{"compound": "Sc2S2Te", "space_group": "I4/mmm", "method": "SevenNet-l3i5 (machine-learned potential)", "formation energy [eV/atom]": -1.37}
{"compound": "CH3SiNO", "space_group": "Pnma", "method": "SCAN+rVV10", "remark": "doubtful: it includes the strain energy of another functional's geometry", "formation energy [eV/atom]": -0.37}
{"compound": "Hf2Pt6C", "space_group": "Fm-3m", "method": "HSE06", "remark": "doubtful: it includes the strain energy of another functional's geometry", "formation energy [eV/atom]": -0.56}
{"compound": "In3Al3As4Sb2", "space_group": "Cm", "method": "LDA", "remark": "doubtful: it includes the strain energy of another functional's geometry", "formation energy [eV/atom]": -0.24}
{"compound": "WCo2Ni", "space_group": "P4/mmm", "method": "PBEsol", "formation energy [eV/atom]": -0.07}
{"compound": "WAu5", "space_group": "P-62m", "method": "rSCAN", "remark": "doubtful: it includes the strain energy of another functional's geometry", "formation energy [eV/atom]": 0.32}
{"compound": "AuCuIn2Bi4", "space_group": "P3m1", "method": "PET-MAD-S 1.6 (machine-learned potential)", "formation energy [eV/atom]": 0.03}
{"compound": "Pt4Ni5", "space_group": "C2/m", "system": "FM state", "method": "r2SCAN", "remark": "doubtful: it includes the strain energy of another functional's geometry", "formation energy [eV/atom]": -0.09}
{"compound": "Ga2AlB2As5", "space_group": "Cm", "system": "Cm ordered phase, 50% dissimilar pairs", "method": "MACE-MPA-0 (machine-learned potential)", "formation energy [eV/atom]": -0.07}
{"compound": "Pb3ZnHg2Te6", "space_group": "Cmmm", "method": "BLYP", "remark": "doubtful: it includes the strain energy of another functional's geometry", "formation energy [eV/atom]": -0.13}
{"compound": "Fe2ZnSi", "space_group": "P4/mmm", "method": "PBEsol", "formation energy [eV/atom]": -0.27}
{"compound": "FeMnAl2", "space_group": "P4/mmm", "method": "SevenNet-0 (machine-learned potential)", "formation energy [eV/atom]": -0.32}
{"compound": "Zr2HgAl", "space_group": "I4/mmm", "method": "PBEsol", "formation energy [eV/atom]": -0.39}
{"compound": "Zn2PAs3", "space_group": "Cmc21", "method": "LDA", "remark": "doubtful: it includes the strain energy of another functional's geometry", "formation energy [eV/atom]": -0.03}
{"compound": "SrLaZn2Si2", "space_group": "P-3m1", "method": "PBEsol", "formation energy [eV/atom]": -0.56}
{"compound": "LaH2Br", "space_group": "R-3m", "method": "LDA", "remark": "doubtful: it includes the strain energy of another functional's geometry", "formation energy [eV/atom]": -1.32}
{"compound": "Ba3In2P4", "space_group": "C2/c", "method": "SevenNet-0 (machine-learned potential)", "formation energy [eV/atom]": -0.85}
{"compound": "La2RhPdB2N2", "space_group": "C222", "method": "PET-OMat-S (machine-learned potential)", "formation energy [eV/atom]": -1.10}
{"compound": "MgBeSnPbAs4", "space_group": "C2", "method": "PET-MAD-S 1.6+D3(BJ) (machine-learned potential)", "formation energy [eV/atom]": -0.23}
{"compound": "L10-ordered PtFe", "method": "LAK", "remark": "not the ground state", "formation energy [eV/atom]": -0.33, "experimental value": "formation enthalpy -45.9 kJ/mol (give or take 0.02)"}
{"compound": "Ni6Se", "space_group": "R-3m", "method": "PBEsol", "formation energy [eV/atom]": 0.05}
{"compound": "Cu3AsS4", "space_group": "Pmc21", "method": "PET-OMAD-S (machine-learned potential)", "formation energy [eV/atom]": -0.19, "experimental value": "Cu3AsS4 (Pmn21): formation enthalpy -172.2 kJ/mol (powder, 298 K, EMF)"}
{"compound": "LiGa2PSe2", "space_group": "I-4m2", "method": "MS2", "remark": "doubtful: it includes the strain energy of another functional's geometry", "formation energy [eV/atom]": -0.76}
{"compound": "Ca6SnSiO2", "space_group": "P4/mmm", "method": "SOGGA11", "formation energy [eV/atom]": -1.38}